Simulation summary

PET-OMAD-S (machine-learned potential) run on Ga8PAs6Sb (space group Pmm2), +2% biaxial strain in the (001) plane, other dimensions held finished: total energy per atom referenced to zero strain = 7.803 meV atom⁻¹, half-trace of the in-plane stress tensor (compression negative) = 2.592 GPa
PBEsol run on NaMg4LaSb4 (space group P2/m) finished: calculated lowest direct band-gap energy E_dir = 0.493 eV
PBE0 run on ScBiAl2O6 (space group R3) (remark: doubtful: the step to a band edge, which was taken from another method's bands, may not hold here) finished: calculated lowest direct band-gap energy E_dir = 5.106 eV
PBE run on yttrium orthochromite (space group R-3c), -1% (0001) biaxial strain finished: maximum site-projected spin moment = 2.618 Bohr magnetons, total energy per atom referenced to zero strain = 2.892 meV atom⁻¹, half-trace of the in-plane stress tensor (compression negative) = -3.961 GPa; vs measured: YCrO3 (Pnma): ordered moment 2.45 μB (for Cr, at 12 K, by neutron diffraction, on a powder)
PBEsol run on ordered Ga0.2Al0.8Sb (space group Imm2) finished: V/N = 29.2 Å^3/atom
PBEsol run on LaScTa2O8 (space group Cm) (remark: doubtful) finished: harmonic mean of the directional hole effective masses = 4.314 m₀
GLLB-SC run on rutile magnesium difluoride (space group P4_2/mnm), relaxed from the Pnnm structure finished: calculated E_gap = 13.01 eV; vs measured: band gap 12.2 eV
PBEsol run on Sr3Hf2TiO9 (space group P4/mmm) (remark: doubtful) finished: harmonic mean of the directional hole effective masses = 1.249 m₀